Simulation summary

Within PBEsol+DMFT, Cl5 Cs2 F1 K1 Pd1 (Cm) is found to have a maximum dynamically screened moment of a d shell in the paramagnetic state of 0.686 Bohr magnetons and a max. instantaneous d moment of 1.162 Bohr magnetons.
Within DFT (LDA), O6 Ti1 V3 (R3) (remark: doubtful: it includes the strain energy of another functional's geometry) is found to have a ΔEf of -2.77 eV per atom.
Within DFT-PBEsol, Hg2 Mg1 O4 Zn1 (P-1) is found to have an average high-frequency dielectric constant of 6.135 and a n∞ (orientational average) of 2.477.
Within hybrid DFT (HSE06), Al1 Ge1 P1 (Cm) is found to have a volume per atom of 21.4 Å^3/atom.
Within DFT-PBEsol, N4 Ta1 Ti1 Zr2 (Pmm2) is found to have a softest optical mode frequency at q = 0 (negative if unstable) of 121.5 cm^-1.
Within DFT (r2SCAN), Ba2 La1 Nb1 O6 (C2/m) (uniaxial [100] strain of -1%) is found to have a calculated Eg^dir of 3.729 eV.
Within DFT-PBEsol, Ba2 Cd1 O6 Te1 (R-3) (+3.6% biaxial (0001) strain at constant perpendicular cell length) (remark: doubtful) is found to have a static dielectric constant of 24.7.
HgO (P3221) (+4.5% biaxial strain in the (11-20) plane) was studied in rVV10, where its volume per atom equals 18.0 Å^3/atom. Measurements on unstrained HgO (Imm2) find a volume of 16.13 Å³/atom (diffraction).
Within hybrid DFT (HSE06), BaPo (Fm-3m) is found to have a calculated band-gap energy of 2.07 eV.
Within DFT (r2SCAN), Ag3 Ti1 (P6_3/mmc) (under biaxial strain of -1% in the (0001) plane) is found to have a net magnetic moment μ of 0.41 Bohr magnetons per atom.
Cd1 In2 N4 Si1 (I-42m) (at 5 GPa) was studied in GW (G₀W₀@HSE06), where its calculated band-gap energy equals 1.95 eV.
Within hybrid DFT (HSE06), SrRuO3 (monostrontium ruthenate) (I4/mcm) (+1% biaxial (110) strain at constant perpendicular cell length) is found to have a net magnetic moment μ of 0.40 Bohr magnetons per atom. In experiments on unstrained SrRuO3 (orthorhombic), the saturation moment per atom is 0.28 μB (low temperature).
Cu2 Ge1 P1 Y1 (I4mm) was studied in hybrid DFT (HSE06), where its density of states within about 0.2 eV of the Fermi energy equals 0.362 states/eV per atom.
Within hybrid DFT (HSE06), SrHfNb2O8 (C2/m) is found to have a largest normal-mode wavenumber at the simulation cell's Brillouin-zone center of 940.9 cm^-1.
NaLi2AuI4 (I-42m) was studied in DFT (r2SCAN) (remark: without LO-TO splitting), where its maximum zone-center phonon frequency (no LO-TO splitting) equals 279 cm^-1.
Within DFT (r2SCAN), La2O2Te (I4/mmm) (+1.5% uniaxial strain along [110]) is found to have a softest optical mode frequency at q = 0 (negative if unstable) of 66.44 cm^-1, a mean κ_lat (T = 300 K) of 7.589 W/mK, a lattice thermal conductivity perpendicular to the c axis at 300 K of 9.403 W/mK, a c-axis phonon thermal conductivity κph at T = 300 K of 3.962 W/mK and a direction-averaged lattice contribution to the thermal conductivity at 300 K with every element isotopically pure of 7.777 W/mK.
Within r2SCAN+SOC, AuPdSn (Imm2) is found to have a ΔEf of -0.20 eV per atom.
Within PBEsol+D3(BJ), PF3 (phosphorus(III) fluoride) (Ama2) (at 1.5 GPa) (remark: without LO-TO splitting) is found to have a maximum zone-center phonon frequency (no LO-TO splitting) of 792 cm^-1.
Within DFT (r2SCAN), AlB2N3 (P3m1) is found to have an a-axis length of 2.752 Å, a unit-cell parameter c of 6.763 Å, a D_calc of 3.392 g/cm3, an average nearest-neighbor distance of 1.593 Å, a shortest B–neighbor distance in the first coordination shell of 1.522 Å and a longest center-to-vertex distance in the B coordination polyhedron of 1.677 Å.
Ge1 Ti2 (I4/mcm) was studied in hybrid DFT (HSE06), where its volume per atom equals 16.0 Å^3/atom.
ZnHgSeTe (P3m1) (-1.5% biaxial strain in the (001) plane) was studied in DFT (r2SCAN), where its strain along the (001) plane normal equals 1.036 %.
Al2 P1 Sb1 (I-42d) was studied in hybrid DFT (HSE06), where its calculated band-gap energy equals 1.80 eV.
Cu2 Hg1 S2 Se2 Si1 (Fmm2) was studied in GAM, where its electron effective mass m* equals 0.15 m_e.
In1 Mg2 Rh3 (Cmmm) (uniaxial [100] strain of -0.75%) was studied in hybrid DFT (HSE06), where its softest optical mode frequency at q = 0 (negative if unstable) equals 92.47 cm^-1.